Compound	Symmetry	Case	measured	Method	Result
cubic perovskite strontium titanate	-	-4.5% uniaxial strain along [111]	unstrained SrTiO3 (Pm-3m): volume = 11.91 Å³/atom (diffraction)	MACE-MPA-0 (machine-learned potential)	volume 12.0 Å³ per atom
SnSi2	Cm	-	-	LAK	theoretical smallest direct gap 0.482 eV